Simulation summary

With PET-OMat-S (machine-learned potential), we obtain for PbZn4Te5 (space group R-3m) (at 3 GPa) a cell volume per atom of 24.8 Å3/atom.
Calculations on AlSiO3 (space group P-31m) with hybrid DFT (HSE06) yield a cell volume per atom of 10.7 Å3/atom.
In experiments on C14H16Cl2N2O6 (P-1), the volume is 9.91 Å³/atom (180 K, diffraction). With MACE-MPA-0+D3(BJ) (machine-learned potential), we obtain for triclinic C14H16Cl2N2O6 (space group P-1) (remark: doubtful: it relaxed to a cell whose proportions differ from the given one's by over 8%) a cell volume per atom of 10.4 Å3/atom.
Calculations on HfMoN2 (space group P-6m2) with DFT (r2SCAN) yield a cell volume per atom of 11.0 Å3/atom.
With DFT (r2SCAN), we obtain for cubic Rb3MnH6 (space group Fm-3m) a cell volume per atom of 16.4 Å3/atom.
With DFT (r2SCAN), we obtain for monoclinic SrBa2YTe4 (space group P2/m) a cell volume per atom of 37.8 Å3/atom.
With r²SCAN+D4, we obtain for rhombohedral LaAlP2O6 (space group R-3m) a cell volume per atom of 11.4 Å3/atom.
With MACE-MPA-0 (machine-learned potential), we obtain for tetragonal Sr2PtCoSi2 (space group P-4m2) (biaxial ε∥ = -1.6%, (001) plane) (remark: doubtful: it relaxed to a cell whose proportions differ from the given one's by over 8%) a cell volume per atom of 23.6 Å3/atom.
Calculations on trigonal Sr3Pb3N2Bi2 (space group P-3m1) (P = 4 GPa) with PET-OMat-S (machine-learned potential) yield a cell volume per atom of 26.1 Å3/atom.
Calculations on Cd4MgHgSe4Te2 (space group Pmm2) (at 4.5 GPa) with PET-OMat-S (machine-learned potential) yield a cell volume per atom of 28.9 Å3/atom.
Calculations on hexagonal Sc3Ir2Ag3 (space group P-62m) with MACE-MPA-0 (machine-learned potential) yield a cell volume per atom of 18.7 Å3/atom.
With SevenNet-l3i5 (machine-learned potential), we obtain for tetragonal Sc5GeS4 (space group I4/m) a cell volume per atom of 18.7 Å3/atom.
With DFT-PBEsol, we obtain for orthorhombic SrCuSe2 (space group Cmcm) (biaxial ε∥ = +1.2%, (001) plane) a cell volume per atom of 25.9 Å3/atom.
Calculations on chalcopyrite CdGeAs2 (space group I-42d) (biaxial ε∥ = -1.2%, (100) plane) with DFT (r2SCAN) yield a cell volume per atom of 25.0 Å3/atom.
Calculations on tetragonal Pt3Ni3VSi2 (space group I-4m2) (P = 6 GPa) with SevenNet-0 (machine-learned potential) yield a cell volume per atom of 14.2 Å3/atom.
Calculations on TiPd2 (space group I4/mmm) (+1.5% uniaxial strain along [100]) with MACE-MPA-0 (machine-learned potential) yield a cell volume per atom of 15.6 Å3/atom.
With vdW-DF-cx, we obtain for cubic Ta3Ag (space group Pm-3n) a cell volume per atom of 17.5 Å3/atom.
With DFT (r2SCAN), we obtain for tetragonal SrCuSb (space group P4/nmm) a cell volume per atom of 25.7 Å3/atom.
With DFT-PBEsol, we obtain for tetragonal Hf4CN (space group I-4m2) a cell volume per atom of 15.7 Å3/atom.
With PET-OMat-S (machine-learned potential), we obtain for tetragonal Ta5Rh4Co (space group P4/mmm) a cell volume per atom of 15.6 Å3/atom.
In the lab, SrAu3Ge (P4/nmm) shows a volume of 21.61 Å³/atom (173 K, diffraction). With DFT (r2SCAN), we obtain for tetragonal SrAu3Ge (space group P4/nmm) a cell volume per atom of 22.1 Å3/atom.
With DFT (r2SCAN), we obtain for cubic Ba2SnTiO6 (space group Fm-3m) a cell volume per atom of 13.4 Å3/atom.
Calculations on orthorhombic In3Te (space group Imm2) with hybrid DFT (HSE06) yield a cell volume per atom of 29.5 Å3/atom.
Calculations on hexagonal La2Cu2PbSn (space group P-6m2) (biaxial ε∥ = +0.8%, (0001) plane) with DFT-PBEsol yield a cell volume per atom of 24.6 Å3/atom.